According to r2SCAN+D3, Ca4LaO(BO3)3 (lanthanum calcium oxoborate) (Cm) has a formation energy per atom of -3.25 eV per atom.
At the PET-MAD (a learned potential that was trained on r2SCAN), at its own relaxed structure and not DFT's level, HfPtSn (F-43m) shows a formation energy per atom of -1.08 eV per atom.
At the BLYP level, BiSeI (Pnma) (remark: it relaxed far from the starting structure) shows a formation energy per atom of -0.41 eV per atom. Experiment gives it a formation enthalpy of -102.4 kJ/mol, or -0.3538 eV/atom (powder, 298 K, EMF with an ionic-liquid electrolyte).
According to r2SCANh, Ba3Gd2P4S16 (Pbcn) has a formation energy per atom of -1.41 eV per atom.
According to vdW-DF2, corundum (aluminum(III) oxide) has a formation energy per atom of -3.35 eV per atom. As measured, it has a formation enthalpy of -3.4612 eV/atom (corundum (α), 298 K).
At the BEEF-vdW level, Ba2B6O9(OH)4 (P21) shows a formation energy per atom of -2.25 eV per atom.
At the SCAN level, BaSn5 (P6/mmm) shows a formation energy per atom of -0.34 eV per atom.
At the optB86b-vdW level, cubic rubidium hexabromostannate(IV) shows a formation energy per atom of -1.25 eV per atom.
According to PBE, ZrGeTe4 (Cmc21) has a formation energy per atom of -0.52 eV per atom.
At the revPBE level, orthorhombic perchlorate of potash shows a formation energy per atom of -0.50 eV per atom. In experiments on it, the formation enthalpy is -433.3 kJ/mol (orthorhombic, 298 K).
According to r2SCAN-L, K2AgVS4 (Fddd) has a formation energy per atom of -1.09 eV per atom.
At the r²SCAN level, ZrB12 (zirconium dodecaboride) (Fm-3m) shows a formation energy per atom of -0.23 eV per atom.
According to LAK, rock-salt calcium monosulfide (Fm-3m) has a formation energy per atom of -2.45 eV per atom. In experiments on it, the formation enthalpy is -480 kJ/mol (298 K).
According to optB88-vdW, rhombohedral germanium(II) telluride has a formation energy per atom of -0.11 eV per atom. Measurements on it find a formation enthalpy of -7.8 kcal/mol, or -0.169 eV/atom (298 K).
At the r2SCAN+rVV10 level, MnPd (Pm-3m) shows a formation energy per atom of -0.54 eV per atom.
According to revTPSS, RbBi2 (Fd-3m) has a formation energy per atom of -0.37 eV per atom.